Compound	Symmetry	Case	observed	Method	Remark	Result
Cd2O4Si	R-3	-	-	harmonic phonons in HSE06 (as a correction to r2SCAN's)	relaxed again to a volume 9% larger than its try's	HSE06 rms displacement of O along one axis at 298 K 0.120 Å; phonon band centre ωav of O at the HSE06 level 470 cm⁻¹
MgP2Sn	I-42d	temperature: 300	-	Boltzmann equation in PET-MAD, on a structure that the potential relaxed and DFT didn't	-	fractional contribution of the wave-like channel to κph at T = 300 K from the BTE using a machine-learning potential (MLP) 0.84 %; relative contribution of four-phonon processes to the scattering of heat-carrying modes at 300 K, from the Boltzmann transport equation with a machine-learned potential 7.8 %; phonon mean free path at 50% cumulative lattice thermal conductivity at 300 K (BTE, machine-learning potential) 214.2 nm; 300 K lattice thermal conductivity (LTC) along a from the Peierls–Boltzmann equation using a machine-learned potential 15.91 W/m·K; bb component of the lattice thermal conductivity tensor at 300 K (BTE with MLIP force constants) 15.91 W/m·K; c-axis lattice thermal conductivity at 300 K from the Boltzmann transport equation with a machine-learned potential 17.03 W/m·K
In2SiS3	P-1	-	-	r2SCAN+rVV10	-	mean atomic volume 25 Å³ per atom
GaRh3Sr2	R-3m	-	-	r2SCAN, from the Fermi surface	-	⟨ħω_p⟩ 3.80 eV
Fe5Ni	Cmmm	j: 1.1, double counting: fixed, bands: r2scan, kelvin: 600	-	r2SCAN+DMFT at 600 K with J = 1.1 eV and a fixed double counting	-	relative resistivity variation (assumed scattering rate 1/τ → 0.1/τ) 7 %; DMFT power factor in the paramagnetic state at 600 K 0.0 μW/(cm K²); κe(600 K) from paramagnetic DMFT 15.0 W/m·K
Y6Pt2C	P21/c	temperature: 300	-	Boltzmann equation in PET-OMat, on a structure that the potential relaxed and DFT didn't	-	avg. phonon linewidth/frequency (300 K, BTE, ML potential) 3.00 %; fractional contribution of the wave-like channel to κph at T = 300 K from the BTE using a machine-learning potential (MLP) 16.05 %; relative contribution of four-phonon processes to the scattering of heat-carrying modes at 300 K, from the Boltzmann transport equation with a machine-learned potential 17.5 %; phonon mean free path at 50% cumulative lattice thermal conductivity at 300 K (BTE, machine-learning potential) 19.0 nm
(11-1)-oriented CLaO surface	C2/m	-	-	r2SCAN+rVV10	-	γ_surf 0.8 J/m^2
Na2AsTe3	P21/c	-	-	r2SCAN+rVV10	-	heat of formation -0.5 eV per atom
malayaite (CaO5SiSn)	-	-	density = 4.3 g/cm³ (malayaite)	r2SCANh	-	calculated smallest direct gap 5.33 eV; calculated band gap in the presence of spin-orbit coupling 5.24 eV; calculated density 4.55 g/cm³; formation energy ΔEcp relative to the most competing phases -4 meV/atom
MgAl2S4	Cccm	-	MgAl2S4 (Pnma): optical gap = 4.33 eV (at 13 K, by optical absorption, on a single crystal)	HSE06	-	calculated smallest direct gap 3.55 eV
AlCuSSe	I2_12_12_1	-	-	TASK	-	calculated band gap Eg 2.5 eV
Al3Ca8Fe5O20	Pm	-	-	r2SCAN+U	-	elastic shear modulus 71 GPa; tensile modulus 181 GPa
melilite-type Ba2Ge2O7Zn	-	-	-	r2SCAN	-	mean atomic volume 16 Å³ per atom
BaCuLaO5Sm	Cmmm	-	-	r2SCAN+U	-	elastic shear modulus 63 GPa; tensile modulus 163 GPa
(010)-oriented BaLaSi2 surface	Cmcm	-	-	r2SCAN	-	workfunction 2.1 eV
(001)-oriented ordered CdSiAs0.5P1.5 surface	C2	-	-	r2SCAN+rVV10	perhaps lowered by a distortion	γ_surf 1.0 J/m^2
CuGe3Y2	Fmmm	-	-	r2SCAN+rVV10	-	mean atomic volume 20 Å³ per atom
Cd2TeSe	P-4m2	-	-	AMSET without the carriers' screening of phonons (r2SCAN's bands fitted to HSE06's, with spin-orbit coupling)	-	ratio of POP to total scattering rate for holes in the pristine crystal at T = 600 K 94 %; best-to-worst-axis S²σ ratio at 600 K from AMSET, at the hole concentration that maximises the best-axis S²σ 1.1; AMSET best-axis power factor S²σ at optimal hole doping at 600 K 9.4 μW/(cm K²); hole conductivity σp from AMSET (10¹⁹ holes/cm³, 600 K) 24 S/cm; μh (p = 10¹⁹ cm⁻³, 600 K, AMSET) 15 cm² V⁻¹ s⁻¹
MgZnSnO4	Imma	-	-	r2SCAN+rVV10	-	bulk modulus K 159 GPa
Lu2MoO6	C2/c	-	-	phonons at Γ and the response to a field (r2SCAN)	-	total (electronic + ionic) dielectric constant passed to AMSET 18.0; effective polar optical phonon energy 55 meV
half-Heusler CoGeV	-	-	-	r2SCAN	-	elastic shear modulus 100 GPa; tensile modulus 256 GPa
(151)-oriented BiCa2Pd2 surface	Fdd2	-	-	r2SCAN	-	γ_surf 0.7 J/m^2
CFO3RbSr	P-6m2	-	-	HSE06	-	calculated smallest direct gap 5.98 eV
CuF4Sr	I4/mcm	-	-	Boltzmann equation in the hybrid HSE06	-	wave-like tunneling fraction of κL at 300 K from the Boltzmann transport equation with HSE06 10.00 %; mean phonon Γ/ω (HSE06, 300 K) 3.7 %
HgK2SnTe4	I-42m	-	-	r2SCAN+rVV10	-	mean atomic volume 34 Å³ per atom
(0001)-oriented N2Ti3Zn surface	P6_3/mmc	-	-	r2SCAN	-	γ_surf 1.9 J/m^2
Mg2RuSi2	Immm	-	-	r2SCAN	-	heat of formation -0.3 eV per atom
AuInMg	F-43m	-	-	the Boltzmann equation for a metal (on r2SCAN's electron-phonon coupling, with PBEsol's spin-orbit correction)	-	electronic mean free path ℓ at T = 300 K 16.5 nm; resistivity due to phonon scattering at 300 K, calculated with the r2SCAN functional and any correction for spin-orbit interaction 6.47 μΩ cm; 300 K resistivity of 8-nm-wide square nanowires from r2SCAN, corrected for spin-orbit interaction where applicable 18.1 μΩ cm; τ_Drude (300 K, r2SCAN, SOC-corrected where applicable) 13.7 fs; resistivity anisotropy ρ_max/ρ_min (r2SCAN, with any spin-orbit correction) 1.00; r2SCAN electron-phonon resistivity at 300 K in the lowest-resistivity direction, including any SOC correction 6.47 μΩ cm
Cl3LiMn	C2/m	-	-	r2SCAN+U+rVV10	-	mean atomic volume 21 Å³ per atom
Gd2Mo4O15	P2_1/c	gap: own, wavelength: 589, thickness: 30	-	r2SCAN+U with independent particles and r2SCAN+U's gap	-	polarization-dependent absorption edge shift 0.04 eV; optical absorption coefficient α at 589 nm 0.00 per μm; photovoltaic efficiency limit for an absorber thickness of 30 nm 0.19 %; ε∞ (IPA) 4.35; Abbe number (νd) 16.9
LiN3Si2	Cmc2_1	-	-	the Bethe-Salpeter equation (on r2SCAN's bands, from G0W0's gap)	-	calculated first bright exciton energy (based on the G0W0 gap) 7.15 eV
BeCu2SiTe4	I-42m	-	-	Boltzmann equation in r2SCAN+rVV10	-	fractional contribution of intermode tunnelling to κph at T = 300 K from the phonon Boltzmann equation in r2SCAN 0.53 %; r2SCAN Boltzmann-transport lattice thermal conductivity anisotropy (highest/lowest direction) at 300 K 1.28; lattice thermal conductivity along the least conductive direction at 300 K (BTE, r2SCAN) 12.38 W/m·K; mean relative phonon linewidth at 300 K (BTE, r2SCAN) 0.87 %; BTE-calculated mean phonon thermal conductivity κph at 300 K using the r²SCAN functional 14.70 W/m·K; average κ_lat (r2SCAN+vdW, 300 K, grain size 20 nm) 2.85 W/m·K